Computed values

Y2PtAu [P4/mmm]
functional: PET-OMat-S (machine-learned potential)
lowest optical phonon at the zone centre (negative if imaginary): 53.91 cm⁻¹

BaNbP2O8 [C2/m]
functional: r2SCAN+rVV10
formation energy: -2.81 eV per atom

TiPtHg [P4/nmm], +2.4% shear strain between [100] and [001]
functional: HSE06 hybrid DFT
remark: without LO-TO splitting
highest zone-center phonon: 266 cm⁻¹

Al2TeS2 [Cc]
functional: r2SCAN meta-GGA
mean electronic relative permittivity: 5.774
long-wavelength refractive index (mean over directions): 2.403

AgAl2B6 [P6/mmm]
functional: r2SCAN meta-GGA
formation energy: 0.22 eV per atom

Ga5N4P [Imm2]
functional: GFN1-xTB (tight binding)
lowest optical phonon at the zone centre (negative if imaginary): 73.93 cm⁻¹

Cs2CaCd2S4 [C2/m]
functional: BEEF-vdW
electron effective mass: 0.31 electron masses

GaAl3As3Sb [R3m]
functional: GGA-PBEsol
bulk modulus: 66 GPa

Ba2Cu2STeSe [Cm], -1% biaxial strain in the (001) plane
functional: HSE06 hybrid DFT
remark: without LO-TO splitting
highest zone-center phonon: 263 cm⁻¹

indium monosulfide [Pnnm]
functional: B1WC
calculated band gap: 2.24 eV
experiment: band gap = 2.11 eV (orthorhombic, single crystal, 10 K, optical absorption)

Na2HfZr3N6 [Cm]
functional: MACE-MPA-0 (machine-learned potential)
bulk modulus: 122 GPa

KCoO2 [P4/nmm]
functional: HSE06 hybrid DFT
remark: not the ground state
volume: 14.5 Å³ per atom
experiment: volume = 14.36 Å³/atom (diffraction)

MgPd5Se [P4/mmm]
functional: r2SCAN meta-GGA
calculated band gap: 0.00 eV

Hf2ZrMoC4 [Pmmm]
functional: HISS
remark: doubtful: the average over energy may be far from the value at the Fermi level itself, and can even change the other way
density of states within about 0.2 eV of the Fermi level: 0.269 states/eV per atom

ScAgO2 [P63/mmc], +1% biaxial strain in the (0001) plane, other dimensions held
functional: vdW-DF-cx
hole mass (harmonic mean over directions): 1.942 m_e
energy relative to the unstrained cell: 2.318 meV/atom
mean in-plane stress, positive in tension: 2.634 GPa

silver aluminium sulfide [Pna21], at 6 GPa
functional: DFT-LDA
volume: 18.9 Å³ per atom
experiment: AgAlS2 (P3m1) at ambient pressure: volume = 18.14 Å³/atom (diffraction)